Calculated properties

titanium monosulfide (space group P6̄m2, hexagonal), (112̄0) face, d_slab = 4.9 Å
functional: BLYP
E_vac − E_F: 3.7 eV

TaNbTiN₃ (space group P6̄m2, hexagonal), bismuth dopant on a titanium site (Bi_Ti) (site 2 of 2), 16.7% Bi doping
functional: GGA-PBE
density of electronic states g(E) within roughly 0.4 eV on either side of the Fermi level: 0.354 states/eV per atom

Ni3PdSi4 (space group Pm), In substituting for Si (site 4 of 4), 12.5% In
functional: GGA-PBEsol
unit cell dimension a: 5.442 angstrom
cell parameter along the b axis: 3.249 angstrom
lattice constant c: 5.901 angstrom
mean dopant-site bond length (CN = 8): 2.636 angstrom
ΔV/V (per-atom volumes): 4.134 %

PdNi (space group R3̄m, rhombohedral), (101̄1) face, d_slab = 7.0 Å
functional: GGA-PBE
E_vac − E_F: 4.9 eV

Sc5N4P (space group I4/m), (001) surface, 4.8 Å film
functional: DFT-LDA
calculated band gap E_g: 0.4 eV

HgCd3S3Se (space group P3m1)
functional: r²SCAN
calculated max. energy gap near E_F: 0.739 eV
calculated E_gap (HOMO-LUMO): 0.739 eV

Pb2SnSTe2 (space group Cm)
functional: HSE
calculated band gap E_g: 0.8 eV

HfSeTe (space group P3m1, trigonal)
functional: vdW-DF
density of electronic states g(E) within roughly 0.4 eV on either side of the Fermi level: 0.188 states/eV per atom

BeZnTa₆Ga₂ (space group Amm2, orthorhombic)
functional: GGA-PBEsol
V/N: 16 A^3/atom

ordered ZnS₀.₅Se₀.₅ (space group P3m1, trigonal), (112̄0) face, d_slab = 7.9 Å
functional: HSE06@PBE
calculated band gap E_g: 3.3 eV

Ru2CuAl6 (space group C2/m), (100) surface, 4.2 Å film
functional: GGA-PBEsol
E_vac − E_F: 3.7 eV

GeBi₂Te₄, neutral germanium-site vacancy (V_Ge) in a sheet, +1% in-plane biaxial strain, 28-atom supercell
functional: GGA-PBEsol
height difference Δz between the highest and lowest atoms: 10.71 angstrom
mean radial displacement of the defect's first coordination shell (positive outward): -0.089 angstrom
maximum change in position of a host atom: 0.352 angstrom

BaSn₅, (11-20) film, thickness ~8 Å, Ge replacing the outermost Sn atoms
functional: GGA-PBEsol
E_vac − E_F: 3.5 eV

D023 HfAl3 (space group I4/mmm), (100) surface, 7.9 Å film
functional: MACE-MPA-0 (machine-learned potential)
surface energy σ: 1.6 J/m²

LaSi₂TaO₈ (space group I4̄m2, tetragonal), (1 0 0) face, d_slab = 6.9 Å
functional: GGA-PBEsol
mean nearest-neighbor separation: 1.733 angstrom
z_max − z_min of the slab's atomic positions: 6.030 angstrom
smallest interatomic separation: 1.584 angstrom

Fe₃Sn (space group P6₃/mmc, hexagonal), (0001) face, d_slab = 6.4 Å
functional: WC
remark: doubtful
density of electronic states g(E) within roughly 0.2 eV on either side of the Fermi level: 0.707 states/eV per atom
spin polarisation of the electronic states near the Fermi level: -26.53 %

Ti₂ZrCN₂ (space group I4mm, tetragonal), neutral nitrogen on the carbon site (N_C), supercell size: 30 atoms
functional: r²SCAN
density of electronic states g(E) within roughly 0.4 eV on either side of the Fermi level: 0.325 states/eV per atom

CuSnO₂ (space group P4mm, tetragonal)
functional: DFT-LDA
remark: doubtful
density of electronic states g(E) within roughly 0.2 eV on either side of the Fermi level: 0.380 states/eV per atom

Li3NbTe2S2 (space group Cmm2)
functional: PET-OMAD-S (machine-learned potential)
V/N: 30 A^3/atom

copper
functional: r²SCAN
unit cell dimension a: 3.581 angstrom
experiment: a = 3.615 Å (polycrystal, electropolished, commercial-purity copper M1, X-ray diffraction)

gallium antimonide, (1 1 0) face, d_slab = 8.6 Å
functional: DFT-LDA
ionization energy: 4.6 eV
experiment: ionisation energy = 4.76 eV (single crystal, (110) face, photoelectric threshold)

Ta2TiC3 (space group P-3m1), N substituting for C (next to 3 Ta and 3 Ti), 1 in 12
functional: GGA-PBE
substitution energy E_sub: -1.1 eV

Li2MnFeO4 (space group Pmm2), Mg substituting for Li (site 2 of 2), 12.5% Mg
functional: GGA-PBEsol
density of electronic states g(E) within roughly 0.4 eV on either side of the Fermi level: 0.379 states/eV per atom
spin polarisation of the electronic states near the Fermi level: -56.89 %
total spin moment per cell: 25 μB
largest local magnetic moment (spin contribution): 3.697 μB

BiSb₃Te₆, neutral tellurium-site vacancy (V_Te) (site 6 of 6) in a sheet, supercell size: 20 atoms
functional: PBE+D3
ionization energy: 4.5 eV

ordered HfNI₀.₅Br₀.₅, selenium dopant on a bromine site (Se_Br) in a sheet, substitution level 1/4
functional: MACE-MPA-0 (machine-learned potential)
substitution energy E_sub: 1.1 eV

Cd₃SeTe₂ (space group Imm2, orthorhombic), (0 1 0) face, d_slab = 20.2 Å
functional: r²SCAN
conduction band minimum below the vacuum level: 4.3 eV

MoSeTe (space group P6₃mc, hexagonal), sheet, 2 layers thick
functional: LDA (VWN)
calculated E_g^dir: 0.742 eV

YAlSi (space group Cmcm, orthorhombic), neutral yttrium on the aluminum site (Y_Al), 36-atom host supercell, chemical potentials taken from the elemental phases
functional: GGA-PBE
formation energy: 1.2 eV

rhodium, (1 1 1) face, d_slab = 11.1 Å
functional: r²SCAN
E_vac − E_F: 5.1 eV
experiment: work function = 5.6 eV ((111) face)

Mg₅ZnCdSe₇ (space group Imm2, orthorhombic), neutral selenium-site vacancy (V_Se) (site 2 of 7), supercell size: 28 atoms
functional: GGA-PBEsol
calculated max. energy gap near E_F: 0.814 eV
calculated E_gap (HOMO-LUMO): 0.814 eV

body-centered tetragonal indium
functional: SevenNet-0 (machine-learned potential)
remark: doubtful: it relaxed to a cell whose proportions differ from the given one's by over 8%
V/N: 28 A^3/atom
experiment: volume = 26.02 Å³/atom (diffraction)

Ga₂CO (space group P3m1, trigonal), (112̄0) face, d_slab = 8.3 Å
functional: SevenNet-l3i5 (machine-learned potential)
surface energy σ: 1.0 J/m²